Task: estimate the r²SCAN result for NbAgCuAl (P4mm).
Answer: cell volume per atom 15.2 Å3/atom

Q: What does PBEsol give for ordered Mo0.5W0.5Si2 (Cmmm)?
A: The cell volume per atom is 13.3 Å3/atom.

Q: What does PBEsol give for Ag (Fm-3m)?
A: The cell volume per atom is 16.6 Å3/atom.
As measured, Ag (Fm-3m) has a volume of 16.87 Å³/atom (diffraction).

Task: estimate the PBE result for B19 MoIr (Pmma).
Answer: cell volume per atom 15.0 Å3/atom
When MoIr (Pmma) is measured, the volume is 14.64 Å³/atom (diffraction).